1. trigonal Mn$_{2}$Al$_{2}$Ge in No. 164: MACE-MPA-0 (machine-learned potential) K$_{0}$ 101 GPa
2. tetragonal SrNbNO$_{2}$ in No. 108, +1% [110] uniaxial strain, lateral dimensions fixed: r2SCAN0 calculated lowest direct bandgap 3.954 eV, E(ε) − E(0) 1.245 meV atom⁻¹, uniaxial stress (tension positive) 2.947 GPa [lab value: unstrained SrNbNO2 (perovskite, I4/mcm): band gap 1.8 eV (powder, UV-vis diffuse reflectance spectroscopy)]